yttrium orthoborate (Cmcm, #63) by r²SCAN -> shear modulus of elasticity 102 GPa, E-modulus 256 GPa
MgNi3Ge2 (P63/mmc) by r²SCAN -> shear modulus of elasticity 58 GPa, E-modulus 150 GPa
GaTi6C3 (P2_1/m, #11) by r²SCAN -> shear modulus of elasticity 82 GPa, E-modulus 209 GPa
LiBaP (P63/mmc) by r²SCAN -> shear modulus of elasticity 31 GPa, E-modulus 75 GPa
GaInAg2Te4 (I-4, #82) by r2SCAN+rVV10 -> shear modulus of elasticity 15 GPa, E-modulus 41 GPa
Al3Mn4 (C2/m, #12) by r²SCAN -> shear modulus of elasticity 56 GPa, E-modulus 135 GPa
strontium hydroxide fluoride (P2_1/m, #11) by r²SCAN -> shear modulus of elasticity 25 GPa, E-modulus 64 GPa
TlBa2Cr2F11 (I4/mmm) by r2SCAN+U -> shear modulus of elasticity 13 GPa, E-modulus 35 GPa
η2-AlCu (C2/m, #12) by r²SCAN -> shear modulus of elasticity 79 GPa, E-modulus 196 GPa; vs measured: Young's modulus 155 GPa
AlIrY (Pnma, #62) by r²SCAN -> shear modulus of elasticity 40.5 GPa, E-modulus 110 GPa
TeSe (P1, #1) by r2SCAN+rVV10 -> shear modulus of elasticity 14 GPa, E-modulus 35 GPa
O3-NaTiO2 (R-3m) by r²SCAN -> shear modulus of elasticity 84 GPa, E-modulus 209 GPa
CdAsP (I2_12_12_1, #24) by r²SCAN -> shear modulus of elasticity 25 GPa, E-modulus 64 GPa
Mg2Si5N8 (Cc, #9) by r2SCAN+rVV10 -> shear modulus of elasticity 111 GPa, E-modulus 273 GPa
monoclinic sodium metathioantimonite by r2SCAN+rVV10 -> shear modulus of elasticity 17 GPa, E-modulus 43 GPa
CdNiLa (P-62m, #189) by r²SCAN -> shear modulus of elasticity 25 GPa, E-modulus 68 GPa
V2LiN3 (P6_3/mcm, #193) by r²SCAN -> shear modulus of elasticity 171 GPa, E-modulus 417 GPa
AgCu2PS4 (Pmn21) by r²SCAN -> shear modulus of elasticity 28 GPa, E-modulus 75 GPa
La12Ni5In (Immm), no spin by r²SCAN -> shear modulus of elasticity 11 GPa, E-modulus 30.1 GPa
Sr2Rh (Fm-3m) by r²SCAN -> shear modulus of elasticity 12 GPa, E-modulus 33 GPa
Mn2YGeC (Cmcm, #63) by r²SCAN -> shear modulus of elasticity 70 GPa, E-modulus 169 GPa
PbAuSc (F-43m, #216) by r²SCAN -> shear modulus of elasticity 40 GPa, E-modulus 104 GPa
Al5Si (Cmmm, #65) by r²SCAN -> shear modulus of elasticity 32 GPa, E-modulus 85 GPa
Ti4CoS8 (C2/m, #12) by r²SCAN -> shear modulus of elasticity 48 GPa, E-modulus 115 GPa
Zn2SnGeP4 (I-4) by r²SCAN -> shear modulus of elasticity 49 GPa, E-modulus 121 GPa
CoMn3Si4 (R3, #146) by r²SCAN -> shear modulus of elasticity 107 GPa, E-modulus 269 GPa
Al2TeSe2 (I4_1md, #109) by r²SCAN -> shear modulus of elasticity 19 GPa, E-modulus 46 GPa
AgNbF6 (R-3) by r2SCAN+rVV10 -> shear modulus of elasticity 6 GPa, E-modulus 17 GPa
GaTi2N MAX phase by PBEsol -> shear modulus of elasticity 118 GPa, E-modulus 287 GPa
CuC5H6O4·H2O (P21/c) by r2SCAN+U+rVV10 -> shear modulus of elasticity 12 GPa, E-modulus 32 GPa
Na2PtTe2 (Cmc21) by r2SCAN+rVV10 -> shear modulus of elasticity 10 GPa, E-modulus 28 GPa
Th5Si6 (Cmmm, #65) by r²SCAN -> shear modulus of elasticity 45 GPa, E-modulus 117 GPa